GaAlNAs [P3m1], (11-20) surface, 5.3 Å film / DFT (LDA) / ionization energy: 5.15 eV
(100) ThCr2Si2-type Ni2CeAs2 surface, 8.0 Å thick layer / DFT-PBEsol / mean distance to the nearest neighbour: 2.425 Å / distance between the film's outermost nuclei: 6.612 Å / shortest distance between two atoms: 2.277 Å
GeSi4 [R3m, No. 160], neutral Si vacancy defect (Vac(Si)) (site 3 of 8), Ge-rich case, periodic cell with 30 atoms / WC (remark: doubtful: it includes the strain energy of another functional's geometry) / defect formation energy: 2.60 eV
TaScGe2Te2 [P4mm, No. 99], Si on the Ge site (Si(Ge)), 1 in every 8 substituted / DFT-PBEsol / lattice constant a: 3.796 Å / lattice constant c: 8.369 Å / mean distance from the doped site to its 8 nearest neighbours: 2.723 Å / change in volume per atom: -0.545 %
ScN, (001) film, about 14 Å thick, with In for the outermost Sc / HSE03 (remark: doubtful: the step to a band edge, which was taken from another method's bands, may not hold here) / ionization energy: 4.32 eV
(001) rock-salt ytterbium monosulfide surface [Fm-3m, No. 225], 17.0 Å thick layer / DFT-r2SCAN / distance between the film's outermost nuclei: 14.01 Å
chalcopyrite CuGaS2 [I-42d] / rev-vdW-DF2 / volume: 19.1 Å³/atom; vs experimental value: volume = 18.75 Å³/atom (diffraction)
AlGaZn3N4 [Cc, No. 9] / DFT (LDA) / mean electron mass: 0.24 m_e
Cd5S2SeTe2 [Cm, No. 8], neutral Li interstitial (Li(i)), 30-site supercell / DFT-PBEsol (remark: doubtful: the moment doesn't fit the electron count, so bands are partly filled on this k-mesh) / net spin moment of the cell: 0.526 μB / largest spin moment on one atom: 0.026 μB
(11-20) Al2Ga2P3As surface [R3m, No. 160], 9.8 Å thick layer / DFT (LDA) / electron affinity: 4.60 eV
(100) LiNaC2 surface [Imm2, No. 44], 6.1 Å thick layer / DFT-PBEsol / calculated smallest direct gap: 3.348 eV
antimony telluride (Sb2Te3) [R-3m, No. 166], sheet, 1 monolayer / PBE+D3(BJ) / mean distance to the nearest neighbour: 3.023 Å / height between the outermost atoms: 7.407 Å / lattice constant a: 4.236 Å
Mo3GeSi5 [Cm] / DFT-PBEsol / density: 6.814 g/cm³ / mean distance to the nearest neighbour: 2.594 Å / lattice constant a: 8.515 Å / lattice constant b: 3.211 Å / lattice constant c: 9.641 Å / β of the conventional cell: 112.2 °
2H-SiC [P63mc], (11-20) surface, 6.2 Å film, hydrogen-capped / HSE06@PBE / calculated band gap: 4.42 eV; vs experimental value: bulk SiC (2H, P63mc): band gap = 3.2 eV
monoclinic GaTe [C2/m] / DFT (LDA) / calculated smallest direct gap: 0.858 eV; vs experimental value: band gap = 1.64 eV (single crystal, 295 K, optical absorption)
MoSeTe [P63mc, No. 186] / DFT (LDA) / lowest optical phonon at the zone centre (negative if imaginary): 27.04 cm⁻¹
TiNbN2 [P3m1, No. 156] / DFT-PBE / volume: 12.7 Å³/atom
Ca2RbCs4As3 [I4/mmm, No. 139] / DFT-PBE (remark: doubtful: the gap is so narrow that the bands may be inverted) / hole mass (harmonic mean over directions): 0.656 m_e
MnHf2 [Fd-3m, No. 227] / DFT-r2SCAN / density of states within about 0.4 eV of the Fermi level: 0.791 states/eV per atom
Si3GeC4 [P-43m, No. 215] / CHGNet 0.3.0 (machine-learned potential) / volume: 10.8 Å³/atom
InAgSTe [R3m, No. 160] / PBE+D3(BJ) / density of states within about 0.2 eV of the Fermi level: 0.364 states/eV per atom / mean Fermi velocity: 5.236 10⁵ m/s
Al5In3P2As2Sb4 [Cm] / PET-OMat-S+D3(BJ) (machine-learned potential) / bulk modulus: 58 GPa
ScSi2TaO8 [I-4m2, No. 119] / DFT-PBE / elastic constant C13: 144.4 GPa / elastic constant C33: 464.7 GPa / elastic constant C44: 104.4 GPa
(11-20) AlGaN2 surface [P3m1, No. 156], 6.3 Å thick layer / DFT (LDA) (remark: doubtful: it includes the strain energy of another functional's geometry) / surface energy: 2.27 J/m2